- monoclinic MgWO4: r2SCAN volume per atom 10.9 Å^3/atom; vs experiment: volume = 10.98 Å³/atom (diffraction)
- Tm2ZnS4 (#62): LAK volume per atom 23.6 Å^3/atom; vs experiment: volume = 23.21 Å³/atom (diffraction)
- K2AgVS4 (#70): HSEsol volume per atom 25.5 Å^3/atom; vs experiment: volume = 26.18 Å³/atom (diffraction)
- B2 IrAl (Pm-3m): AM05 volume per atom 13.3 Å^3/atom
- barite-type SrSO4: PET-OMat (a learned potential that was trained on PBE), at its own relaxed structure and not DFT's volume per atom 13.4 Å^3/atom; vs experiment: volume = 12.83 Å³/atom (diffraction)
- tremolite Ca2Mg5Si8O22(OH)2: r²SCAN+rVV10 volume per atom 10.9 Å^3/atom; vs experiment: volume = 11.04 Å³/atom (diffraction)
- HfNiSn half-Heusler: vdW-DF2 volume per atom 20.5 Å^3/atom; vs experiment: volume = 18.76 Å³/atom (diffraction)
- LiSrBO3 (#14): PBE volume per atom 12.1 Å^3/atom; vs experiment: volume = 11.64 Å³/atom (diffraction)
- cubic LaH2: LDA volume per atom 14.3 Å^3/atom; vs experiment: volume = 15.09 Å³/atom (diffraction)
- monoclinic CsH2PO4 (#11): rVV10 volume per atom 14.3 Å^3/atom; vs experiment: volume = 14.67 Å³/atom (diffraction)
- delta-TiH2: PBE volume per atom 7.2 Å^3/atom; vs experiment: volume = 7.25 Å³/atom (diffraction)
- BaSrTi2O6 (#225): HSEsol volume per atom 11.9 Å^3/atom